First-principles data

1. Mn$_3$GeC (Pm$\bar{3}$m, cubic): SevenNet-l3i5 (machine-learned potential) volume per atom 10.9 Å³ per atom [observed: Mn3GeC (I4/mcm): volume 11.68 Å³/atom (diffraction)]
2. rock-salt silicon carbide, +2.4% uniaxial strain along [111]: GGA-PBE (remark: doubtful) E$_{strained}$ − E$_{unstrained}$ 9.602 meV atom⁻¹
3. NbWTe4, 2D slab: GGA-PBEsol average nearest-neighbor distance 2.725 Å, thickness between the outermost atoms 3.828 Å, unit-cell parameter a 3.528 Å, b lattice parameter 6.115 Å, mean distance between the tellurium site and the 3 closest atoms 2.748 Å
4. ferroelectric orthorhombic zirconia: GGA-PBEsol static dielectric constant 25.9 [observed: ZrO2 (phase not stated): static permittivity 25]
5. Cd2Hg3ZnTe6 (P3m1), P3m1 order with 10% unlike pairs: GGA-PBEsol E − E(P3m1 order, 20% unlike pairs) 0.445 meV atom⁻¹
6. 1T-vanadium ditelluride (P$\bar{3}$m1, trigonal), on the lattice of PtTe2: LDA (remark: doubtful) ⟨v$_F$⟩ 2.495 10⁵ m/s
7. YSc$_2$Al$_2$N$_5$ (I4mm, tetragonal): GGA-PBEsol crystallographic density D$_x$ 4.567 g/cc, average nearest-neighbor distance 2.082 Å, unit-cell parameter a 3.135 Å, c 22.41 Å, mean distance between the aluminum site and the 6 closest atoms 2.218 Å
8. GaP, sheet: GGA-PBEsol theoretical direct gap E$_g$,dir 1.966 eV
9. WMoS$_2$Se$_2$ (P$\bar{6}$m2, hexagonal), -4.5% biaxial strain in the (0001) plane, other dimensions held: PBE+D3(BJ) static dielectric constant 14.3
10. HfZr$_4$O$_{10}$ (R$\bar{3}$m, rhombohedral): GGA-PBEsol formation energy from the elements -3.48 eV per atom
11. Ni$_2$Ag$_3$Cu$_2$Ga (Pmmm, orthorhombic), at 12 GPa: GGA-PBE unit-cell parameter a 3.735 Å, b lattice parameter 3.935 Å, c 7.134 Å, crystallographic density D$_x$ 10.10 g/cc, average nearest-neighbor distance 2.561 Å, smallest first-neighbour distance of copper 2.567 Å
12. Sc5In2N7 (C2/m), -0.75% biaxial strain in the (001) plane: PET-OMat-S (machine-learned potential) volume per atom 11.8 Å³ per atom
13. LaCrTeO$_6$ (P$\bar{3}$1c, trigonal), +2.25% uniaxial strain along [11-20], other dimensions held: r²SCAN average nearest-neighbor distance 2.002 Å, smallest first-neighbour distance of lanthanum 2.459 Å, longest La–X distance (X = first-shell neighbor) 2.484 Å
14. aluminum tantalate (I$\bar{4}$m2, tetragonal), -3% biaxial strain in the (001) plane, other dimensions held: GW (G₀W₀@PBE) theoretical band gap 3.97 eV
15. MoCo2B4 (Immm): GGA-PBE unit-cell parameter a 3.024 Å, b lattice parameter 3.066 Å, c 12.44 Å, crystallographic density D$_x$ 7.402 g/cc, average nearest-neighbor distance 1.936 Å [observed: a = 3.013, b = 3.072, c = 12.524 Å (single crystal, 293 K, single-crystal X-ray diffraction, on the paper's own axes)]
16. NbMoGe$_2$Si$_2$ (Pm, monoclinic), -0.75% biaxial strain in the (001) plane: r²SCAN longest Mo–X distance (X = first-shell neighbor) 2.773 Å, out-of-plane strain ε$_⊥$ for the (001) orientation 0.337 %
17. Al2GaInO6 (R3), -1.2% (0001) biaxial strain: HSE06@PBE theoretical direct gap E$_g$,dir 4.925 eV
18. SiGe (Imm2, orthorhombic), -0.8% uniaxial strain along [100]: GGA-PBEsol volume per atom 21.2 Å³ per atom
19. beryllium silicon nitride (P$\bar{6}$m2, hexagonal): optB88-vdW theoretical band gap 0.00 eV
20. In$_3$NP$_2$ (Pm, monoclinic): r²SCAN volume per atom 21.9 Å³ per atom
21. Zr$_2$MoN$_3$ (P$\bar{3}$m1, trigonal), -2.4% uniaxial strain along [0001], other dimensions held: GGA-PBE near-Fermi-level density of states (DOS, window half-width ≈ 0.2 eV) 0.500 states/eV per atom
22. ErAgSn (F$\bar{4}$3m, cubic): WC near-Fermi-level density of states (DOS, window half-width ≈ 0.2 eV) 6.191 states/eV per atom, ⟨v$_F$⟩ 0.376 10⁵ m/s, spin polarization around the Fermi energy -94.30 %, largest atomic spin magnetic moment 2.496 μB
23. MgZn2Se3 (P3m1): LDA reciprocal of the direction-averaged inverse hole effective mass 0.269 mₑ, G$_H$ 23.68 GPa, aggregate Young's modulus Y (VRH) 63.18 GPa, elastic stiffness c11 102.4 GPa, elastic stiffness c12 46.37 GPa
24. K$_2$TaBiO$_6$ (P4/mmm, tetragonal): GGA-PBE volume per atom 14.1 Å³ per atom
25. BiSb$_3$Te$_6$, 2D form: GGA-PBE conduction band minimum below the vacuum level 4.39 eV
26. Pb$_7$S$_4$Se$_3$ (R$\bar{3}$m, rhombohedral): SevenNet-0 (machine-learned potential) bulk modulus B 46 GPa
27. SrAg$_2$ZrSn$_2$ (R3m, rhombohedral): GGA-PBEsol formation energy from the elements -0.35 eV per atom
28. titanium monoxide (Fm$\bar{3}$m, cubic): GGA-PBEsol bulk modulus B 249 GPa
29. ZrHf2TiS8 (C222): GGA-PBE crystallographic density D$_x$ 4.509 g/cc, average nearest-neighbor distance 2.475 Å, unit-cell parameter a 7.073 Å, b lattice parameter 11.07 Å, c 7.077 Å, mean distance between the sulfur site and the 3 closest atoms 2.511 Å
30. Zr$_3$Sn$_3$N$_8$ (Imm2, orthorhombic): PET-MAD-S 1.6 (machine-learned potential) formation energy from the elements -0.83 eV per atom
31. cubic perovskite lead zirconate, at 4 GPa: SCAN volume per atom 14.0 Å³ per atom [observed: PbZrO3 (Pbam) at ambient pressure: volume 14.27 Å³/atom (100 K, diffraction)]
32. L12 Fe$_3$Ga, +3% uniaxial strain along [001]: r²SCAN near-Fermi-level density of states (DOS, window half-width ≈ 0.2 eV) 0.371 states/eV per atom, ⟨v$_F$⟩ 3.449 10⁵ m/s, spin polarization around the Fermi energy -46.60 %, largest atomic spin magnetic moment 2.544 μB [observed: unstrained Fe3Ga (Fm-3m): ordered moment 2.5 μB (for Fe)]